Formula; Symmetry; System; Functional; Result; lab value
HfZr2TiO8; C222; +3% biaxial strain in the (010) plane, other dimensions held; DSH; calculated smallest direct gap 5.551 eV; -
O6 Sb2 U1; P-3m1; -; DFT-HSE06; calculated smallest direct gap 2.395 eV; -
Pb5 S8 Zn3; Pm; -; TM; calculated smallest direct gap 1.560 eV; -
Ag4 Au1 Cu1 Nb2 Te8; I-4m2; -; DFT-HSE06; calculated smallest direct gap 1.817 eV; -
In2 Se3 Zr1; P2_1/m; +2.4% (010) biaxial strain, out-of-plane dimension fixed; DFT-HSE06; calculated smallest direct gap 0.585 eV; -
Cd2 Mg1 Te6 Zn3; Pmm2; -; DFT-HSE06; calculated smallest direct gap 1.964 eV; -
H1 La2 Li1 O3; Immm; -; WC; calculated smallest direct gap 2.686 eV; -
Mg1 Pb1 Sn1 Te3; P3m1; -3% uniaxial strain parallel to [0001]; DFT-HSE06; "calculated smallest direct gap 0.827 eV; E_strain 4.120 meV/atom; tension-positive uniaxial stress -1.393 GPa"; -
bismuth tantalate; C2/m; -; HSE06+D3(BJ); calculated smallest direct gap 2.843 eV; BiTaO4 (P-1): band gap = 3.06 eV (powder, UV-vis diffuse reflectance)
O4 Sn2 Ti1; P4_2/mbc; +3% biaxial strain parallel to (001); optPBE-vdW; calculated smallest direct gap 1.262 eV; unstrained O4 Sn2 Ti1 (P42/mbc): band gap = 1.5 eV (powder, surface photovoltage spectroscopy)
2H-ScCuO2; P6_3/mmc; [1-100], [11-20] shear strain component = +3.6%; DD-r²SCANH; calculated smallest direct gap 4.043 eV; unstrained ScCuO2 (3-layer polytype, R-3m): optical gap = 3.88 eV (powder, UV-vis absorption spectra)
Ba2 O6 U1 Zn1; Fm-3m; +1.5% biaxial strain parallel to (001); EV93; calculated smallest direct gap 1.695 eV; -